First-principles data

formula, symmetry, system, functional, remark, result, expt.
FeCo2Pt5, Cmmm, -, HISS, -, mean density of states in a window of roughly ±0.2 eV centred on EF 0.295 states/eV per atom; spin polarisation near the Fermi level -15.88 %; largest local magnetic moment (spin contribution) 3.697 Bohr magnetons, -
Ga₂S₂Te, R3̄m, (0001) plane strained biaxially by -1%, HSE06+D3(BJ), -, mean density of states in a window of roughly ±0.2 eV centred on EF 0.174 states/eV per atom, -
Ta₃Ti₃WIr₅, Cmm2, at 5 GPa, GGA-PBEsol, -, mean density of states in a window of roughly ±0.4 eV centred on EF 0.650 states/eV per atom, -
Ti3Co5, Cmmm, +0.5% uniaxial strain along [001], r²SCAN, -, magnetic moment 0.25 μB/atom, -
FePt₃Ni₄, Immm, -, r²SCAN, -, mean atomic volume 12.7 Å³/atom, -
Ir₃Se₄, R3̄m, -, TM, -, mean density of states in a window of roughly ±0.2 eV centred on EF 0.769 states/eV per atom, -
Ta₂NbN₃, P6̄, -, TPSS, -, mean density of states in a window of roughly ±0.2 eV centred on EF 0.107 states/eV per atom, -
BaSc2Se4O12, P-1, -, HSEsol, -, computed Eg 5.55 eV, -
TlPdF₃, Pm3̄m, -, r²SCAN, -, lattice parameter a 4.273 Å; mass per unit volume 7.826 g cm⁻³; mean nearest-neighbour (NN) spacing 2.314 Å, "a = 4.301 Å (cubic perovskite), density = 7.67 g/cm³ (perovskite, X-ray)"
CoPdNi, Imm2, -, EAM (force field), -, K0 163 GPa, -
CoAl2SO8, Cmmm, +1.6% biaxial strain in the (001) plane, GGA-PBEsol, doubtful: two programs disagree under PBEsol, E_strain 5.097 meV per atom, -
gamma-MnO2, C2/m, -, HISS, not the ground state, mean atomic volume 9.5 Å³/atom, volume = 9.73 Å³/atom (diffraction)